| Compound | Space group | System | Theory | Remark | Result | observed |
|---|---|---|---|---|---|---|
| Hf4GaC2 | P63/mmc | - | r2SCAN meta-GGA | - | density ρ 11.79 g/cm3; energy above the lowest-energy combination of other phases 74 meV atom⁻¹; E_coh 7.01 eV/atom; DOS at EF 0.30 per eV per atom | - |
| NbTc2Ge | Fm-3m | - | r2SCAN meta-GGA | - | bulk modulus K 250 GPa | - |
| Cr8Hf7WF48 | I4/mmm | - | r2SCAN+U | the magnetic order is undecided | site magnetic moment (max.) 3.17 μB; volume magnetization μ0M 0.15 T; E(lowest non-FM order) − E(FM) -7 meV per magnetic atom | - |
| IrN2 | P21/c | interstitial Si | the study of a defect (r2SCAN, against HSE06's band edges) | - | mid-gap defect formation energy in the most favourable chemical-potential limit 8.97 eV; midgap interstitial formation energy E_form relative to the elemental phase 5.97 eV | - |
| Th(SeO3)2 | P21/c | - | r2SCAN meta-GGA | - | density ρ 5.77 g/cm3; energy above the lowest-energy combination of other phases -81 meV atom⁻¹; E_coh 5.09 eV/atom | - |
| BiGa8V7O24 | P-3m1 | - | r2SCAN+U | - | shear modulus of elasticity 82 GPa; modulus of elasticity 218 GPa | - |
| Nd3GaO6 | Cmc21 | - | r2SCAN meta-GGA | - | cell volume per atom 14.9 Å³/atom | volume 14.77 Å³/atom (diffraction) |
| Fe2Co | I4/mmm | (101) surface | r2SCAN meta-GGA | - | surface energy per unit area 2.87 J/m² | - |
| Th4C2O | R-3m | - | r2SCAN meta-GGA | - | E_form -1.14 eV/atom | - |
| NbSe2 | Pmmn | - | r2SCAN+rVV10 | - | interlayer slip barrier per unit area 2.67 meV/Å²; interlayer sliding barrier (at the harder gap if there are two) 2.67 meV/Å² | - |
| Mn4Rh2As3 | Amm2 | - | r2SCAN meta-GGA | - | E_form -0.47 eV/atom | - |
| tetragonal Mo2N | - | - | r2SCAN+rVV10 | - | E_form -0.37 eV/atom | formation enthalpy -69.61 kJ/mol (powder, 298 K, combustion calorimetry) |
| Lu5Te7(3 1 -1) | C2/m | - | r2SCAN meta-GGA | - | work function Φ 3.40 eV | - |
| Gd3AlO6 | Cmc21 | - | HSE06 hybrid DFT | - | theoretical lowest direct bandgap 5.99 eV; theoretical energy gap including spin-orbit interaction 5.78 eV | - |
| Zr3SiO8 | I-42m | - | HSE06 hybrid DFT | - | cell volume per atom 10.6 Å³/atom | - |
| Lu4GeSe3 | I4/mmm | - | r2SCAN meta-GGA | - | theoretical band gap 0.00 eV | - |